| Crystal | Space group | System | Method | Result | observed |
|---|---|---|---|---|---|
| CsRb3H4 | Pm-3m | - | GGA-PBEsol | one-third of the trace of the high-frequency dielectric tensor 3.045; isotropically averaged refractive index n(λ → ∞) 1.745; birefringence (ne − no) 0.000 | - |
| Ga2AlSb3 | I-4m2 | - | PET-OMat-S (machine-learned potential) | lowest zone-center optical phonon frequency (negative if imaginary) 56.99 cm⁻¹; directionally averaged lattice thermal conductivity κL at 300 K 27.22 W/m·K; lattice thermal conductivity perpendicular to the c axis at 300 K 29.83 W/m·K; directionally averaged lattice thermal conductivity at 300 K without isotope scattering 27.65 W/m·K | - |
| brucite MgH2O2 | P-3m1 | +1% uniaxial strain along [11-20] | PBE+rVV10L | cell volume per atom 8 Å³/atom | unstrained MgH2O2 (P-3m1): volume = 8.20 Å³/atom (diffraction) |
| TiNb2N3 | P-6m2 | - | r2SCAN meta-GGA | electron-phonon resistivity at 300 K 59 micro-ohm cm | - |
| RuAgCu2 | I-4m2 | - | MACE-MPA-0 (machine-learned potential) | ΔEf 0.4 eV per atom | - |
| Zn2SO | P-4m2 | - | GGA-PBEsol | calculated bandgap 0.5 eV | ZnO0.5S0.5 (alloy): band gap = 2.6 eV (film) |
| AgCNi3 | Pm-3m | on the lattice of MgCNi3 | GGA-PBEsol | mean NN distance 2.043 Å; average distance from the Ag site to its 12 nearest neighbors 2.668 Å | - |
| Al3NP2 | P3m1 | - | PET-OMat-S (machine-learned potential) | compression modulus 95 GPa | - |
| ordered In0.5Al0.5P | P3m1 | +1.6% biaxial strain in the (0001) plane | HSE06@PBE | calculated minimum vertical band gap 2.221 eV | In0.5Al0.5P (alloy, F-43m): smallest direct gap = 2.69 eV (film, 5 K) |
| Ta2Be | I4/mcm | - | PET-OMAD-S (machine-learned potential) | cell volume per atom 14 Å³/atom | - |
| InAl2P2As | I-4m2 | - | GW (G₀W₀@PBE) | calculated minimum vertical band gap 2.463 eV | - |
| AlBN2 | P-4m2 | +4.5% shear strain between [001] and [100] | HSE06@PBE | calculated minimum vertical band gap 4.486 eV | - |
| L12 HfAl3 | - | - | r2SCAN meta-GGA | ΔEf -0.4 eV per atom | HfAl3 (I4/mmm): formation enthalpy = -148 kJ/mol (give or take 0.021, at 300 K, by direct drop calorimetry) |
| W2RhAl5 | P4/mmm | - | GGA-PBEsol | cell volume per atom 15 Å³/atom | - |
| TaP | P-6m2 | - | GGA-PBEsol | average DOS within approximately ±0.2 eV of the Fermi level 0.147 states/eV per atom; directionally averaged bare plasma frequency 2.155 eV; basal-plane Drude plasma energy ħω_p 1.926 eV; free-carrier plasma energy in the c direction 2.552 eV; direction-averaged ρλ 49.44 10⁻¹⁶ Ω m²; in-plane ρ0 × λ (⊥ c) 57.89 10⁻¹⁶ Ω m² | - |
| ordered Cd0.5Zn0.5Te | R3m | - | GGA-PBEsol | mass density 5.787 g/cc; mean NN distance 2.678 Å; lattice parameter a 4.435 Å; cell length c 21.88 Å; average distance from the Te site to its 4 nearest neighbors 2.725 Å | - |